Simulation summary

GaS2 (P-1); HSE06; net magnetization: 0.00 μ_B/atom
CdIn5S8 (F-43m); r2SCAN; net magnetization: 0.00 μ_B/atom
BaTa4O6 (P4/mmm); r2SCAN; net magnetization: 0.00 μ_B/atom
ZrGeSi (P-6m2); r2SCAN; net magnetization: 0.00 μ_B/atom
Sc6NiTe2 (P-62m); r2SCAN (remark: the magnetic order is undecided); net magnetization: 0.08 μ_B/atom
MnVS3 (R-3); r2SCAN; net magnetization: 1.20 μ_B/atom
Y5SbTe4 (I4/mmm); r2SCAN; net magnetization: 0.00 μ_B/atom
tetragonal yttrium digermanate; r2SCAN; net magnetization: 0.00 μ_B/atom
melilite-type Ca2ZnGe2O7; HSE06; net magnetization: 0.00 μ_B/atom
ZnZrN2 (Pna21); r2SCAN; net magnetization: 0.00 μ_B/atom
HoRh2P2 (P4/nmm); r2SCAN (remark: 4f moments left out); net magnetization: 0.00 μ_B/atom
Mg2Cu3Zn (P63/mmc); r2SCAN; net magnetization: 0.00 μ_B/atom
YFe6Ga6 (Immm); r2SCAN; net magnetization: 1.01 μ_B/atom; vs experiment: YFe6Ga6 (alloy, I4/mmm): saturation moment per atom = 0.6615 μB (magnetization)
Cu2B2Se3S (C2); r2SCAN; net magnetization: 0.00 μ_B/atom
In3VO7 (Cmcm); r2SCAN; net magnetization: 0.00 μ_B/atom
Tl2SnO3 (Pnma); r2SCANh; net magnetization: 0.00 μ_B/atom